DFT results

In2Si2O7 (C2/m), -2.4% uniaxial strain along [100] / DFT (PBEsol) / electron band mass 0.36 mₑ
L12 trinickel aluminide / DFT (r2SCAN) (remark: doubtful: it includes the strain energy of another functional's geometry) / ΔHf -0.43 eV/atom; vs measured: formation enthalpy -153.1 kJ/mol, or -0.3967 eV/atom (cubic, 298 K)
trigonal Ge2VSbTe5 (P3m1, trigonal), (0001) biaxial strain, ε = -1.6% / rev-vdW-DF2 / total magnetic moment per atom 0.23 μB/atom
rhombohedral CuSr2O2Br (R-3m, rhombohedral) / DFT (PBEsol) (remark: without LO-TO splitting) / ω_max(Γ) 645 cm-1
hexagonal niobium diboride, +2% [0001] uniaxial strain / rev-vdW-DF2 / mean density of states in a window of roughly ±0.2 eV centred on EF 0.349 states/eV per atom / average band velocity magnitude at EF 8.272 10⁵ m/s
Sb2Se2Te, sheet / DFT-LDA (remark: doubtful) / ionization potential 5.63 eV
tetragonal cadmium difluoride (P4_2/mnm, tetragonal), (001) biaxial strain, ε = -1.2% / DFT (PBE) / volume 15.8 A^3/atom; vs measured: unstrained CdF2 (Fm-3m): volume 13.03 Å³/atom (diffraction)
trigonal hafnium(IV) silicate (P-3m1, trigonal) / DFT (r2SCAN) / volume 22.1 A^3/atom; vs measured: HfSiO4 (I41/amd): volume 10.73 Å³/atom (diffraction)
orthorhombic BAl3As4 (Amm2, orthorhombic) / HSE06@PBE / calculated Eg (direct) 1.194 eV
orthorhombic Pb3S2Se (Immm, orthorhombic) / PET-OMat-S (machine-learned potential) (remark: without LO-TO splitting) / ω_max(Γ) 191 cm-1
LiCuS (F-43m), at 12 GPa / PBEsol+U / volume 12.4 A^3/atom
cubic zirconium monogermanide (Fm-3m, cubic) / DFT (PBEsol) / ΔHf -0.82 eV/atom